Compound & Symmetry & System & Method & Remark & Result & experimental value \\
\hline
Ga₂AlAs₃ & Imm2 & (100) facet, slab thickness = 4.1 Å & HSE06@PBE & - & theoretical band gap E_g 2.46 eV & - \\
beta-Ga2O3 & C2/m & N substituting for O (site 3 of 3), 1 in 18 & DFT (PBEsol) & - & total spin moment per cell 1 μB; largest local magnetic moment (spin contribution) 0.590 μB & - \\
alpha-Ta₂C & - & (10-10) facet, slab thickness = 5.4 Å & DFT (PBEsol) & doubtful: it includes the strain energy of another functional's geometry & surface energy σ 3.98 J m-2 & - \\
low quartz (SiO₂) & - & (0001) facet, slab thickness = 5.5 Å & PBE+D3 & doubtful: it includes the strain energy of another functional's geometry & surface energy σ 2.33 J m-2 & SiO2 (quartz, P3121): mean surface energy 0.78 J/m² (powder) \\
Si₂N₂O & Cmc2₁ & (010) facet, slab thickness = 5.5 Å & DFT (PBE) & - & electron affinity 3.80 eV & - \\
CdZnSe2 & R3m & (11-20) surface, 4.1 Å film & GLLB-SC & - & theoretical band gap E_g 3.71 eV & bulk CdZnSe2 (alloy, F-43m): band gap 2.1 eV (experimental value quoted from Adachi's 2009 compilation) \\
ordered Si₀.₅Ge₀.₂₅Sn₀.₂₅ & P-4m2 & tin-site lead (Pb_Sn), 25% Pb-doped, under +2.4% (001) epitaxial strain & r2SCAN meta-GGA & - & theoretical widest band gap in the vicinity of the Fermi level 0.240 eV; theoretical energy gap between occupied and unoccupied states 0.240 eV & - \\
β-Si3N4 & P63/m & (0001) surface, 5.8 Å film & PET-OMAD-S (machine-learned potential) & - & surface energy σ 2.75 J m-2 & Si3N4 (phase not stated): mean surface energy 1.8 J/m² (clean powder surface) \\
BSb & - & neutral boron vacancy (V_B) in a sheet, 32-atom supercell & DFT (PBEsol) & doubtful: the moment doesn't fit the electron count, so bands are partly filled on this k-mesh & total spin moment per cell 1.301 μB; largest local magnetic moment (spin contribution) 0.118 μB & - \\
Bi₂Te₃ & - & tellurium-site antimony (Sb_Te) (6-fold site) in a sheet, 1-in-21 replacement & DFT (PBE) & doubtful & total spin moment per cell 0.500 μB; largest local magnetic moment (spin contribution) 0.098 μB & - \\
Sb₂STe₂ & R3m & 2D sheet, 2-layer stack & PBE0@PBE & doubtful & electron affinity 4.95 eV & - \\
SnGe₂SeTe₂ & Cm & (010) facet, slab thickness = 8.5 Å & HSE06@PBE & - & electron affinity 3.75 eV & - \\
CdI₂ & - & 2D sheet & HSE06 hybrid DFT & - & electron affinity 3.62 eV & - \\
α-ZrSi & - & (100) facet, slab thickness = 10.4 Å & DFT (PBE) & - & work function φ 2.69 eV & - \\
HfZrO4 & P-4m2 & neutral Hf-on-Zr antisite, 24-atom cell, from the pure elements & WC & doubtful: it includes the strain energy of another functional's geometry & formation enthalpy 0.03 eV & - \\
NaCl-type LuBi & - & - & r2SCAN meta-GGA & - & electronic DOS in a window of about ±0.2 eV centered on the Fermi energy 0.112 states/eV per atom & - \\
thiospinel Co₃S₄ & - & - & DFT-LDA & - & electronic DOS in a window of about ±0.4 eV centered on the Fermi energy 0.578 states/eV per atom & - \\
GaP & R-3m & (0001) facet, slab thickness = 18.9 Å & PET-OMat-S (machine-learned potential) & - & surface energy σ 1.12 J m-2 & GaP (zinc-blende, F-43m): surface energy 1.9 J/m² ((110) face) \\
Rh3Pb2Se2 & R-3m & neutral Pb vacancy (6-fold site), 28-atom cell & DFT (PBEsol) & doubtful: the average over energy may be far from the value at the Fermi level itself, and can even change the other way & electronic DOS in a window of about ±0.4 eV centered on the Fermi energy 0.435 states/eV per atom & - \\
Zn₂PBr & R3m & - & PET-OMAD-S+D3(BJ) (machine-learned potential) & - & formation energy -0.36 eV/atom & - \\
ordered Ga₀.₇₅Al₀.₂₅Sb & R3m & gallium-site tin (Sn_Ga) (site 1 of 3), 1-in-12 replacement & r2SCAN meta-GGA & doubtful & substitution energy 1.07 eV & - \\
CoNiCuSn & P21/m & - & r2SCAN meta-GGA & - & net magnetic moment μ 0.44 μB per atom & - \\
NbMo & Cmmm & (010) facet, slab thickness = 18.2 Å & PET-OMat-S (machine-learned potential) & - & surface energy σ 2.38 J m-2 & - \\
ordered GeS₀.₅Se₀.₅ & Pmn2₁ & - & PBE0@PBE & - & theoretical widest band gap in the vicinity of the Fermi level 2.034 eV; theoretical energy gap between occupied and unoccupied states 2.034 eV & GeS0.5Se0.5 (alloy, Pnma): band gap 1.38 eV (polarised absorption and photoreflectance) \\